First-principles data

Task: estimate the PBE result for Pd2CoNiO4 (C2/m).
Answer: DOS near EF (about ±0.2 eV) 0.450 states/eV per atom, spin polarization ratio near the Fermi energy 41.26 % and maximum site-projected spin moment 0.707 μB

Task: estimate the mBJ result for TiHfPb₂O₆ (P4mm).
Answer: calculated Eg (direct) 3.686 eV

Q: What does PBEsol give for Sr3CoIrO6 (R-3c) (+4.5% biaxial strain in the (0001) plane, other dimensions held)?
A: The DOS near EF (about ±0.4 eV) is 0.481 states/eV per atom, the spin polarization ratio near the Fermi energy is -58.99 %, the maximum site-projected spin moment is 2.599 μB, the strain energy Es is 41.82 meV per atom and the average in-plane stress (σxx + σyy)/2 (tensile > 0) is 10.43 GPa.
Measurements on unstrained Sr3CoIrO6 (R-3c) find an ordered moment of 3.6 μB (for Co, 4 K, neutron powder diffraction).

Task: estimate the MACE-MPA-0 (machine-learned potential) result for PdCoGeSi (Pmn2₁) (remark: without LO-TO splitting).
Answer: ω_max(Γ) 364 1/cm

Q: What does PBEsol give for WHf₅N₆ (P4/mmm)?
A: The V/N is 11.1 Å³/atom.

Q: What does PBE give for CuAuLi (Imma)?
A: The heat of formation is -0.27 eV/atom.

Q: What does r²SCAN give for Fe₆ZrGe₆ (P6/mmm) ((11-20)-plane biaxial strain: +2.4%, cell clamped out of plane)?
A: The average nearest-neighbour interatomic distance is 2.585 Å, the minimum first-shell distance around Ge is 2.551 Å and the distance from Ge to its farthest first-shell neighbor is 2.860 Å.

Q: What does GW (G0W0@PBE) give for AlGaIn₂O₆ (P-6m2) ([0001] axis strained uniaxially by +1.6%)?
A: The calculated bandgap energy is 3.00 eV.

Task: estimate the r²SCAN result for rutile germanium dioxide (P4₂/mnm) ((001) in-plane biaxial strain of +1.6%).
Answer: lowest optical phonon frequency at Γ (imaginary shown as negative) 172.8 1/cm

Task: estimate the SevenNet-0 (machine-learned potential) result for Zr₂BiLiO₆ (R3).
Answer: bulk modulus B 87 GPa

Q: What does PET-OMAD-S (machine-learned potential) give for Ga₂InAs₃ (I-4m2) ((001) in-plane biaxial strain of +2.4%)?
A: The V/N is 25.0 Å³/atom.

Q: What does PBEsol give for SnCd₂Pb₂Te₅ (R3m) ((0001) in-plane biaxial strain of +0.75%)?
A: The strain energy Es is 0.623 meV per atom and the average in-plane stress (σxx + σyy)/2 (tensile > 0) is 0.489 GPa.